We ran MS2 on monoclinic Cu2GeS3 in Cc and found that its elastic stiffness coefficient c33 is 136 GPa, its elastic stiffness coefficient c44 is 28.7 GPa and its elastic stiffness coefficient c66 is 38.9 GPa.

We ran DFT (LDA) on D88 Ti5Si3 and found that its B0 is 157 GPa. Experiment gives Ti5Si3 (P63/mcm) a bulk modulus of 140 GPa (single crystal, Hill average of elastic constants measured by resonance).

When rocksalt RbI in #225 is calculated with DFT (PBE), the formation enthalpy is -1.52 eV/atom. Experimentally, RbI (Fm-3m) has a formation enthalpy of -79 kcal/mol (298 K).

When orthorhombic Sb2Se3 is calculated with DFT (r2SCAN), the atomization energy per atom is 2.82 eV/atom. In experiments on Sb2Se3 (Pnma), the cohesive energy is 2.82 eV per atom (heats of formation).

We ran hybrid DFT (HSE06) on cotunnite-type PbBr2 and found that its theoretical Eg^dir is 3.80 eV. When it is measured, the optical gap is 3.93 eV (8 K, two-photon excitation spectroscopy).

When ReO3-type ScF3 is calculated with revPBE+D3, the elastic stiffness coefficient c33 is 230 GPa, the elastic stiffness coefficient c44 is 18.0 GPa and the elastic stiffness coefficient c66 is 18.0 GPa.

We ran optB88-vdW on Fe4O5 in #63 and found that its formation enthalpy is -1.33 eV/atom.

When HoIr2 in #227 is calculated with r2SCAN0, the mean atomic volume is 17.3 Å³/atom. In experiments on it, the volume is 17.60 Å³/atom (diffraction).

When β-CdP2 in #96 (using r2SCAN+D4 cell and atomic positions) is calculated with DFT (r2SCAN), the high-frequency dielectric constant is 8.91. As measured, CdP2 (tetragonal) has an electronic permittivity of 7.7 (single crystal, along c, 300 K, infrared reflectivity oscillator fit).

When rocksalt GdN is calculated with revPBE, the mean atomic volume is 15.7 Å³/atom. Experimentally, GdN (Fm-3m) has a volume of 15.62 Å³/atom (diffraction).

When A15 V3Sn in #223 is calculated with rVV10, the mean atomic volume is 15.4 Å³/atom. In the lab, it shows a volume of 15.35 Å³/atom (diffraction).

We ran DFT (r2SCAN) on BaZnF4 in Cmc21 and found that its εs is 12.0.

We ran G₀W₀@r2SCAN on α-Zn3P2 in #137 (r2SCAN-optimized structure) and found that its theoretical Eg^dir is 1.21 eV. When it is measured, the band gap is 1.5 eV.

When antifluorite Mg2Ge in Fm-3m (on the r2SCAN structure) is calculated with r2SCANh, the theoretical Eg^dir is 2.04 eV. As measured, it has a smallest direct gap of 1.64 eV (antifluorite, E0 transition at k = 0, tentative assignment, electroreflectance).

When perovskite KNiF3 in Pm-3m is calculated with revTPSS, the orientation-averaged shear modulus G is 42.7 GPa, the effective isotropic Young modulus Y is 109 GPa, the isotropic Poisson's ratio is 0.278, the elastic stiffness coefficient c11 is 159 GPa, the elastic stiffness coefficient c12 is 43.3 GPa and the elastic stiffness coefficient c13 is 43.3 GPa. In the lab, KNiF3 (Pm-3m) shows a shear modulus of 45.6 GPa (cubic perovskite, 298 K, Hill average of measured single-crystal elastic constants, ultrasonic pulse) and a Poisson's ratio of 0.273 (cubic perovskite, 298 K, Hill average of measured single-crystal elastic constants, ultrasonic pulse).

We ran rev-vdW-DF2 on Li2EuGeS4 in #121 and found that its formation enthalpy is -1.31 eV/atom.